Simulation summary

Q: What does DFT-HSE06 give for Ca2ZrTiO6 (No. 25)?
A: The calculated minimum direct band gap is 4.884 eV.

Task: estimate the PBE0@PBE result for In4AlBN6 (No. 156).
Answer: calculated minimum direct band gap 1.734 eV

Task: estimate the DFT-PBE result for Pt4SSe4Te3 (No. 156) (remark: doubtful: it includes the strain energy of another functional's geometry).
Answer: heat of formation -0.3 eV atom⁻¹

Task: estimate the DFT-PBEsol result for Cs2LiAsI6 (P4/mmm).
Answer: unit-cell parameter a 5.704 Å, unit-cell edge length c 11.96 Å, density ρ 4.734 g/cm³, mean NN distance 3.048 Å, shortest Li–neighbor distance in the first coordination shell 2.852 Å and first-shell Li bond distance (max.) 3.162 Å

Q: What does SevenNet-0 (machine-learned potential) give for AgAl5Cu (No. 187)?
A: The lowest optical phonon frequency at Γ (imaginary shown as negative) is 21.95 cm-1.

Task: estimate the DFT-PBE result for Cd6Se5Te (Cm) (+0.75% biaxial strain in the (010) plane).
Answer: calculated minimum direct band gap 0.295 eV

Q: What does DFT-r2SCAN give for an ultrathin sheet of MgP2SnS6 (-1.6% biaxial strain in its plane)?
A: The mean NN distance is 2.171 Å, the thickness between the outermost atoms is 3.390 Å, the shortest S–neighbor distance in the first coordination shell is 2.024 Å and the first-shell S bond distance (max.) is 2.024 Å.

Task: estimate the PBE+D3(BJ) result for cubic HgTe (No. 216) (+2.4% uniaxial strain along [001]).
Answer: volume 35 Å³/atom
Experimentally, unstrained HgTe (F-43m) has a volume of 33.70 Å³/atom (diffraction).